At the DFT-HSE06 level, a neutral Al vacancy (site 1 of 3) in Al6PAs5 (P-4m2) (48-atom cell) (remark: doubtful: the cells may differ in a second way, such as a distortion that only some of them made, so their differences needn't come from the stated change) shows a calculated largest gap near EF of 1.432 eV. According to r2SCAN+D3(BJ), the Sn_{S} defect in tungstenite (WS2) (P6_3/mmc, no. 194) (substituted fraction x = 1/16) has a calculated largest gap near EF of 0.516 eV and a calculated electronic gap between occupied and empty levels of 0.000 eV. As measured, undoped WS2 (P63/mmc) has a band gap of 1.38 eV. At the r2SCAN0 level, MgPb4Se5 (C2/m, no. 12) shows a calculated largest gap near EF of 1.482 eV and a calculated electronic gap between occupied and empty levels of 1.482 eV. At the DFT-r2SCAN level, CsCaAt3 (Cmcm, no. 63) shows a calculated largest gap near EF of 3.335 eV and a calculated electronic gap between occupied and empty levels of 3.335 eV.